crystal & space group & system & measured & theory & volume per atom [A^3/atom] \\
\hline
C3 Nb3 Zr1 & #160 & at 1.5 GPa & - & N12 & 12 \\
KAgHfF6 & P312 & - & - & TPSSh & 19 \\
Mo1 N2 Zn1 & #194 & +1% biaxial strain in the (0001) plane & - & LDA & 10 \\
LaBiO4 & C2/c & - & - & r2SCAN & 15 \\
Al1 Ga1 Nb1 Ti1 & #47 & - & - & PET-OMat-S (machine-learned potential) & 16 \\
In1 S1 & #58 & +0.5% biaxial strain in the (001) plane & unstrained In1 S1 (Pnnm): volume = 23.29 Å³/atom (diffraction) & r2SCAN & 25 \\
Br1 Fr6 I1 O2 & #187 & - & - & AM05 & 43 \\
Cu2 Ga1 Sr1 & #12 & - & Cu2 Ga1 Sr1 (R-3m): volume = 20.96 Å³/atom (diffraction) & HSE06 & 21 \\
chalcopyrite BeSiAs2 & I-42d & - & - & PET-OMAD-S (machine-learned potential) & 19 \\
As1 Ca3 La3 P2 S3 & #8 & - & - & PET-MAD-S 1.6 (machine-learned potential) & 26 \\
Ca3Ag2Ga & Cmmm & - & - & BEEF-vdW & 26 \\
Bi1 O4 Ta1 & #30 & - & Bi1 O4 Ta1 (Pnna): volume = 13.72 Å³/atom (diffraction) & PBEsol & 14 \\
Ga1 La2 Se1 & #166 & - & - & r2SCAN+SOC & 30 \\
K2ScSbTe3S & Pm & -2.4% uniaxial strain along [001] & - & r2SCAN & 32 \\
Ag3 As2 O8 Sc1 & #12 & +3% uniaxial strain along [010] & - & r2SCAN & 14 \\
Ba1 Ge1 Sn1 Zn2 & #107 & - & - & r2SCAN & 24 \\
Ba2 Co1 Ga1 & #160 & - & - & BEEF-vdW & 36 \\
H6 Li2 O6 Pt1 & #147 & - & - & HSE06+D3 & 7 \\
InGaTe5 & I-4 & - & - & LDA & 30 \\
LaZnAsO & R-3m & - & - & PBEsol & 19 \\
Ni2AuGa & P4/mmm & -2.4% biaxial strain in the (001) plane & - & PET-OMat-S (machine-learned potential) & 13 \\
ordered In$_{0.25}$Ga$_{0.75}$As & #215 & - & - & PET-OMat-S+D3(BJ) (machine-learned potential) & 24 \\
Al1 Ga1 In2 P4 & #156 & at 6 GPa & - & PBEsol+SOC & 21 \\
Ge1 In1 Pt6 & #123 & - & - & PBEsol & 15 \\
Ni2 Sc2 Zn1 & #71 & - & - & PBEsol & 15 \\
Ca1 La1 Nb1 O6 Zn1 & #1 & - & - & SevenNet-0+D3(BJ) (machine-learned potential) & 13 \\
Fe2 Pd1 & #65 & - & - & MACE-MPA-0 (machine-learned potential) & 13 \\
Mg2ZnO3 & P21/m & - & - & r2SCAN & 9 \\
Ru2 V1 Zr1 & #123 & - & - & HSE06 & 15 \\
Al2 Ca1 Ni3 & #191 & at 2 GPa & - & r2SCAN & 15 \\
Al1 Ca2 Sr1 & #123 & - & - & r2SCAN+rVV10 & 37 \\
Sb2 Sn1 Zn1 & #122 & +0.75% biaxial strain in the (110) plane & - & r2SCAN & 32 \\